First-principles data

According to GGA-PBE, bcc tantalum metal has a C44 of 76.94 GPa, a Poisson's ratio (Voigt–Reuss–Hill average) of 0.348, an aggregate compressional wave velocity VP of 4.145 km s⁻¹, a transverse sound velocity vt of the polycrystalline aggregate of 1.999 km s⁻¹ and an elastic Debye temperature θD of 254.0 K. As measured, Ta (Im-3m) has a C44 of 82 GPa (bcc, 300 K, adiabatic), a Poisson's ratio of 0.342 (bcc), a longitudinal speed of sound of 4.15 km/s (ultrasonic), a transverse speed of sound of 2.07 km/s (ultrasonic) and a Debye temperature of 230 K (approximate value).
At the GFN1-xTB (tight binding) level, As2Ga4PSb (R3m) shows a C44 of 23.29 GPa, a Poisson's ratio (Voigt–Reuss–Hill average) of 0.308, a hardness (Vickers, empirical estimate) of 3.901 GPa, an aggregate compressional wave velocity VP of 4.379 km s⁻¹, a transverse sound velocity vt of the polycrystalline aggregate of 2.305 km s⁻¹ and an elastic Debye temperature θD of 263.1 K.
At the PET-OMat-S+D3(BJ) (machine-learned potential) level, zinc silicon nitride (ZnSiN2) (R3m) shows a C44 of 77.03 GPa.
At the SevenNet-0 (machine-learned potential) level, Al8Cu2RhTi (P422) (remark: doubtful: it relaxed to a cell whose proportions differ from the given one's by over 8%) shows a C44 of 13.46 GPa, a Poisson's ratio (Voigt–Reuss–Hill average) of 0.449, an aggregate compressional wave velocity VP of 5.172 km s⁻¹, a transverse sound velocity vt of the polycrystalline aggregate of 1.577 km s⁻¹ and an elastic Debye temperature θD of 213.9 K.
At the GGA-PBEsol level, scandium (Sc) (Fm-3m) shows a C44 of 35.33 GPa.
According to PET-OMat-S (machine-learned potential), Pb3SeTe2 (P-6m2) (in the Ca3SeTe2 lattice) has a C44 of 35.46 GPa.
According to GGA-PBEsol, fcc copper has a C44 of 95.72 GPa, a Poisson's ratio (Voigt–Reuss–Hill average) of 0.342, an aggregate compressional wave velocity VP of 5.215 km s⁻¹, a transverse sound velocity vt of the polycrystalline aggregate of 2.558 km s⁻¹ and an elastic Debye temperature θD of 381.4 K. In experiments on Cu (Fm-3m), the C44 is 74.64 GPa (fcc, 300 K, electromagnetic acoustic resonance), the Poisson's ratio is 0.33 (polycrystal, cast), the longitudinal speed of sound is 4.6 km/s (commercially pure copper M2), the transverse speed of sound is 2270 m/s, or 2.27 km/s (298 K, rolled) and the Debye temperature is 345 K (approximate).
According to PET-OMAD-S (machine-learned potential), CN2Ti3 (P-3m1) has a C44 of 199.0 GPa.
According to MACE-MPA-0+D3(BJ) (machine-learned potential), ScInO3 (R3c) has a C44 of 74.11 GPa, a Poisson's ratio (Voigt–Reuss–Hill average) of 0.311, an aggregate compressional wave velocity VP of 6.929 km s⁻¹, a transverse sound velocity vt of the polycrystalline aggregate of 3.628 km s⁻¹ and an elastic Debye temperature θD of 522.1 K.
According to MACE-MPA-0 (machine-learned potential), C6SiTa5 (P31m) has a C44 of 91.41 GPa, a Poisson's ratio (Voigt–Reuss–Hill average) of 0.365, an aggregate compressional wave velocity VP of 5.186 km s⁻¹, a transverse sound velocity vt of the polycrystalline aggregate of 2.390 km s⁻¹ and an elastic Debye temperature θD of 344.6 K.
At the PET-OMat-S (machine-learned potential) level, AsAuO2 (R-3m) shows a C44 of 10.17 GPa, a Poisson's ratio (Voigt–Reuss–Hill average) of 0.400, an aggregate compressional wave velocity VP of 3.974 km s⁻¹, a transverse sound velocity vt of the polycrystalline aggregate of 1.621 km s⁻¹ and an elastic Debye temperature θD of 222.2 K.
According to GGA-PBEsol, dicobalt phosphide (Co2P) (Fm-3m) (in the Ir2P lattice) has a C44 of 36.51 GPa, a largest on-site spin moment of 0.000 μ_B, a Poisson's ratio (Voigt–Reuss–Hill average) of 0.144, an aggregate compressional wave velocity VP of 4.637 km s⁻¹, a transverse sound velocity vt of the polycrystalline aggregate of 2.991 km s⁻¹ and an elastic Debye temperature θD of 403.9 K.
At the PET-OMat-S (machine-learned potential) level, Bi2Ni2SrTi (R3m) shows a C44 of 32.58 GPa, a Poisson's ratio (Voigt–Reuss–Hill average) of 0.269, an aggregate compressional wave velocity VP of 3.609 km s⁻¹, a transverse sound velocity vt of the polycrystalline aggregate of 2.030 km s⁻¹ and an elastic Debye temperature θD of 236.2 K.
At the MACE-MPA-0 (machine-learned potential) level, GaInS3 (R3c) shows a C44 of 4.66 GPa.
According to PET-OMat-S (machine-learned potential), AlAs4In6Sb3 (R3m) has a C44 of 19.69 GPa, a Poisson's ratio (Voigt–Reuss–Hill average) of 0.283, a hardness (Vickers, empirical estimate) of 3.316 GPa, an aggregate compressional wave velocity VP of 3.744 km s⁻¹, a transverse sound velocity vt of the polycrystalline aggregate of 2.060 km s⁻¹ and an elastic Debye temperature θD of 216.1 K.
According to SevenNet-l3i5 (machine-learned potential), Ba2F6Sr (P-3m1) has a C44 of 27.73 GPa, a Poisson's ratio (Voigt–Reuss–Hill average) of 0.311, an aggregate compressional wave velocity VP of 4.567 km s⁻¹, a transverse sound velocity vt of the polycrystalline aggregate of 2.392 km s⁻¹ and an elastic Debye temperature θD of 296.8 K.